Computed values

[PET-OMat-S (machine-learned potential)] thortveitite-type In2Ge2O7 [C2/m] (remark: without LO-TO splitting): highest Γ-point phonon frequency = 953 cm⁻¹
[PET-MAD-S 1.6 (machine-learned potential)] C3 Ge3 Si5 Zr1 [P3m1] (remark: without LO-TO splitting): highest Γ-point phonon frequency = 853 cm⁻¹
[DFT-PBEsol] Ge1 O4 Zr1 [I-4m2] (remark: without LO-TO splitting): highest Γ-point phonon frequency = 717 cm⁻¹ [observed: Ge1 O4 Zr1 (I41/a): highest zone-centre phonon = 802 cm⁻¹ (powder, Raman spectroscopy)]
[DFT (LDA)] Au3TaS2Te2 [Cmm2] (remark: without LO-TO splitting): highest Γ-point phonon frequency = 378 cm⁻¹